Calculated properties

1. Zr3GeO8 (I-42m), at 1.5 GPa: HSE06 calculated band gap 5.78 eV
2. GeSb6S10 (R-3m), +1.5% biaxial strain in the (0001) plane: r2SCAN+rVV10 calculated band gap 0.44 eV
3. 2H-CuYO2, -4.5% biaxial strain in the (0001) plane: vdW-DF-cx calculated Eg (direct) 2.723 eV
4. CO2 (Pbcn), -0.75% biaxial strain in the (100) plane: rVV10 energy relative to the unstrained structure 0.098 meV atom⁻¹, average in-plane stress (tensile positive) -0.150 GPa
5. Nb2Sn2S7Se (P3m1): rVV10 N(E) within ~0.4 eV of EF 0.513 states/eV per atom
6. V2NbZrN4 (P4/mmm): HLE17 magnetization M 0.62 Bohr magnetons per atom
7. ordered W0.75Mo0.25O3 (I4mm): PBEsol (remark: doubtful: two programs disagree under PBEsol) reflectivity R(λ = 589 nm) 21.86 %, refractive index at 589 nm 2.639, k at 193 nm 0.782
8. γ-Ni2SiO4: HSE06 largest on-site spin moment 1.714 Bohr magnetons [lab value: Ni2SiO4 (Pnma): ordered moment 2.08 μB (for Ni, the larger of two sites' moments, at 2 K, by neutron diffraction, on a powder)]
9. CoPO (P213): PBEsol K0 194 GPa
10. B6P3AsSb2 (P3m1): PBEsol atomic volume 14.0 Å3/atom
11. Pd2AgCu3 (Fddd): MACE-MPA-0 (machine-learned potential) atomic volume 14.2 Å3/atom
12. Ir3PtGe2 (P-6m2): PET-OMat-S (machine-learned potential) lowest Γ-point phonon frequency excluding acoustic modes (imaginary reported as negative) -68.07 cm^-1
13. NiTi8 (I4/mmm): MACE-MPA-0 (machine-learned potential) elastic stiffness coefficient c11 36.82 GPa, elastic stiffness coefficient c12 193.9 GPa, elastic stiffness coefficient c13 99.07 GPa, elastic stiffness coefficient c33 145.5 GPa, elastic stiffness coefficient c44 41.69 GPa
14. wadsleyite (Mg2SiO4) (Imma), at 5 GPa: PBEsol photon energy at which the absorption coefficient reaches 10 μm⁻¹ 6.423 eV, reflectivity R(λ = 589 nm) 7.733 %, refractive index at 589 nm 1.770, k at 589 nm 0.000, refractive index at 193 nm 2.046, k at 193 nm 0.153 [lab value: Mg2SiO4 (β, Imma) at ambient pressure: refractive index 1.702 (polycrystal, at 589 nm, mean index, very fine-grained pseudo-isotropic sample)]
15. PbK2Br6 (I4/m): HSE06 crystallographic density Dx 3.960 g/cm³, average nearest-neighbor distance ⟨dNN⟩ 2.875 Å, lattice constant a 7.548 Å, lattice parameter c 11.26 Å, average distance from the Pb site to its 6 nearest neighbors 2.701 Å
16. MnHg2PN4 (Fmm2): r2SCAN-L (remark: doubtful: it includes the strain energy of another functional's geometry) E_form 0.21 eV per atom
17. Cd3Mg3Se5Te (P3m1): mBJ hole conductivity effective mass (directional harmonic mean) 0.458 m_e
18. Pb2SrTe3 (P-3m1), on the lattice of SrSn2Te3: HSE12 elastic Debye temperature θD 194.8 K
19. In3Cu2Ti3 (P-62m), -0.8% biaxial strain in the (0001) plane: rVV10 atomic volume 17.7 Å3/atom
20. wurtzite GaP (P63mc), at 4 GPa: GFN1-xTB (tight binding) atomic volume 21.4 Å3/atom [lab value: GaP (F-43m) at ambient pressure: volume 20.24 Å³/atom (diffraction)]
21. FeCo3Pd4Ni6 (Pm): r2SCAN N(E) within ~0.4 eV of EF 0.954 states/eV per atom, spin polarisation of the electronic states near the Fermi level -68.94 %, largest on-site spin moment 3.194 Bohr magnetons
22. GaCu4Y5 (P4/mmm), -2.4% uniaxial strain along [001]: PBEsol (remark: doubtful) energy relative to the unstrained structure 3.970 meV atom⁻¹
23. AlZnBa2 (Imm2), -0.75% biaxial strain in the (100) plane: r2SCAN calculated band gap 0.00 eV
24. ScB3N4 (P-43m), P-43m order: PBEsol median photon energy hν for optical transitions 8.059 eV
25. MnMgF6 (Fm-3m), spins up-up-down-down: LDA magnetization M 0.00 Bohr magnetons per atom
26. ZnAgCr4S8 (F-43m): PET-OMat-S (machine-learned potential) K0 82 GPa
27. ordered Hg0.2Zn0.8Se0.4Te0.6 (R3m): HSE06 calculated Eg (direct) 0.667 eV
28. Fe7Zr4Ge6 (Im-3m), +3% biaxial strain in the (001) plane: PBEsol (remark: doubtful) atomic volume 14.6 Å3/atom
29. Al2PtCo (P21), -0.75% uniaxial strain along [100]: PBEsol N(E) within ~0.2 eV of EF 0.661 states/eV per atom, spin polarisation of the electronic states near the Fermi level -18.16 %, largest on-site spin moment 0.540 Bohr magnetons, energy relative to the unstrained structure 0.491 meV atom⁻¹, longitudinal stress in uniaxial tension (+) or compression (−) -1.528 GPa
30. Pt2ZrSi2 (I4/mmm): PBEsol crystallographic density Dx 11.31 g/cm³, average nearest-neighbor distance ⟨dNN⟩ 2.472 Å, lattice constant a 3.934 Å, lattice parameter c 10.20 Å, average distance from the Pt site to its 4 nearest neighbors 2.429 Å
31. ordered ZrRhSb0.25As0.75 (P-43m): GLLB-SC calculated Eg (direct) 1.681 eV
32. SnCuPd2 (Fm-3m): r2SCAN N(E) within ~0.2 eV of EF 0.371 states/eV per atom, Fermi-surface average of vF 9.533 10⁵ m/s